Calculated properties

Calculations on an indium substitutional on titanium in W2TiMoTe8 (Pmm2) (1 in 4) with optB88-vdW yield an average DOS within approximately ±0.4 eV of the Fermi level of 0.403 states/eV per atom.
With r²SCAN+rVV10, we obtain for MnBiSe2Br (Pnma) (remark: not the ground state) a calculated band gap of 1.2 eV.
With LDA, we obtain for a bismuth substitutional on lead (site 1 of 2) in KTlPb2Br6 (R3) (1 in 6) (remark: doubtful) a net spin magnetic moment per cell of 0.490 Bohr magnetons and a max. atomic spin moment m_s of 0.142 Bohr magnetons.
With SOGGA, we obtain for a bismuth substitutional on molybdenum in HfMoO4 (I41/amd) (1 in 4) a calculated gap between the highest occupied and lowest unoccupied levels of 0.000 eV.
Calculations on the (100) surface of U2Ir2In (P4/mbm) (7.6 Å film) with r2SCAN yield an average DOS within approximately ±0.2 eV of the Fermi level of 1.111 states/eV per atom, a degree of spin polarisation around E_F of 66.03 % and a max. atomic spin moment m_s of 2.485 Bohr magnetons.
Calculations on a neutral Te vacancy (site 3 of 3) in Hg3Zn2Se2Te3 (Cm) (30-atom cell) with r²SCAN0 yield a calculated maximum bandgap in the neighbourhood of the Fermi energy of 2.141 eV and a calculated gap between the highest occupied and lowest unoccupied levels of 2.141 eV.
Calculations on Sc2C (P-3m1) with PBEsol yield an average DOS within approximately ±0.4 eV of the Fermi level of 0.824 states/eV per atom.
With r2SCAN, we obtain for a neutral silicon vacancy defect (next to 4 Si) in SnSi3 (P-4m2) (32-atom cell, Si-rich) (remark: doubtful) a formation energy of 3.7 eV.
Calculations on InAl2Ga2Sb5 (Imm2) with evGW0@r²SCAN yield a calculated band gap of 1.2 eV.
Calculations on V6TeSe (Pm-3) with HSEsol yield a calculated band gap of 0.0 eV.
Calculations on a selenium substitutional on arsenic (site 1 of 4) in GaAl4NAs4 (Cm) (1 in 20) with LDA (remark: doubtful: it includes the strain energy of another functional's geometry) yield a substitutional energy of -0.2 eV.
With GW (G0W0@r²SCAN), we obtain for CsGaS3 (P21/c) a calculated maximum bandgap in the neighbourhood of the Fermi energy of 4.500 eV and a calculated gap between the highest occupied and lowest unoccupied levels of 4.500 eV. Experiment gives it an optical gap of 2.78 eV (at an unstated temperature, by diffuse reflectance spectroscopy, on a powder).
Calculations on a (001) thin film of Fe5Ni6Ge (about 10 Å thick (on the ordered crystal's own axes)) with HSE06 yield an E_vac − E_F of 4.5 eV.
With PBEsol+DMFT, we obtain for neutral hafnium on the zirconium site in Hf2ZrCr2N5 (R-3m) (40-atom cell) a largest lasting magnetic moment of any d shell in the paramagnetic regime of 2.734 Bohr magnetons and a maximum equal-time d-shell moment of 3.007 Bohr magnetons.
With HSE06, we obtain for a (100)-oriented surface of Sr2CaZn9 (C2/m) (9.0 Å film) a calculated band gap of 0.0 eV.
Calculations on ZnAg (Fd-3m) with HSE12 yield a calculated band gap of 0.0 eV. In the lab, ZnAg (phase not stated) shows a band gap of 0 eV (metallic, no gap).
Calculations on a neutral magnesium vacancy defect in Mg2Zn5Te7 (Imm2) (28-atom cell) with r2SCAN yield an average outward breathing displacement of the defect's nearest neighbours of -0.173 Å and a largest displacement magnitude among host-lattice atoms of 0.238 Å.
Calculations on a neutral sulfur vacancy defect (site 4 of 4) in ZrW2MoS8 (Cm) (24-atom cell) with GFN1-xTB (tight binding) (remark: doubtful: it relaxed to a cell whose proportions differ from the given one's by over 8%) yield an average DOS within approximately ±0.4 eV of the Fermi level of 0.394 states/eV per atom.
With r²SCAN+rVV10, we obtain for a neutral magnesium vacancy defect (next to 4 S) in Mg2Zn2S3Se (Pm) (32-atom cell, from the pure elements) (remark: doubtful: it includes the strain energy of another functional's geometry) a formation energy of 6.4 eV.
Calculations on a (100) thin film of WMo (about 8 Å thick, with Ru for the outermost Mo) with TASK yield a calculated band gap of 0.0 eV.
Calculations on a neutral copper vacancy defect (site 1 of 3) in PtPd4Cu3 (Pmma) (32-atom cell, from the pure elements) with PBEsol yield a formation energy of 1.6 eV.
With PBEsol, we obtain for UMn4P2 (P42/mnm) an average DOS within approximately ±0.4 eV of the Fermi level of 1.506 states/eV per atom, a shear modulus (VRH average) of 79.60 GPa, a polycrystalline Young's modulus (Hill) of 216.3 GPa, a stiffness matrix element C11 of 305.5 GPa, a stiffness matrix element C12 of 261.7 GPa and a stiffness matrix element C13 of 199.2 GPa.
With PBEsol, we obtain for the (001) surface of Sc6Ru5Sn (Immm) (6.8 Å film) an E_vac − E_F of 4.1 eV.
With r2SCAN, we obtain for a vanadium substitutional on tantalum in HfTaC2 (R-3m) (1 in 7) a lattice parameter a of 3.196 Å, a length of lattice vector c of 15.73 Å, an average distance from the dopant site to its 6 nearest neighbors of 2.216 Å and a volume change per atom of -1.060 %.
With DD-r²SCANH, we obtain for a neutral native oxygen interstitial in SiO2 (Cmc21) (24-atom cell) a calculated maximum bandgap in the neighbourhood of the Fermi energy of 9.950 eV and a calculated gap between the highest occupied and lowest unoccupied levels of 9.950 eV. When undoped SiO2 (phase not stated) is measured, the band gap is 9.0 eV (300 K).
Calculations on a (010) thin film of Mg3Ga2Al (about 7 Å thick ({001} on the underlying tetragonal axes)) with PBEsol+D3(BJ) yield an E_vac − E_F of 3.6 eV.
Calculations on AlSnTe (C2/m) with rVV10 yield a compression modulus of 27 GPa.
Calculations on a neutral lanthanum vacancy defect in La4RhPd (P4/mcc) (24-atom cell, from the pure elements) with PBEsol yield a formation energy of 1.4 eV.
Calculations on Zr2IrPt3Si4 (P-4m2) with r2SCAN yield a lattice parameter a of 3.879 Å and a length of lattice vector c of 10.61 Å.
Calculations on the (110) surface of GeSi3 (I-42d) (11.6 Å film, hydrogen-capped) with r2SCAN yield an electron affinity χ of 3.5 eV.
Calculations on Zn substituting for Co in Co2AlSi2 (P-3m1) (1 in 12) with HSE06 yield an average DOS within approximately ±0.4 eV of the Fermi level of 0.158 states/eV per atom.
With r2SCAN, we obtain for cubic CaSiO3 perovskite a calculated maximum bandgap in the neighbourhood of the Fermi energy of 4.888 eV and a calculated gap between the highest occupied and lowest unoccupied levels of 4.888 eV.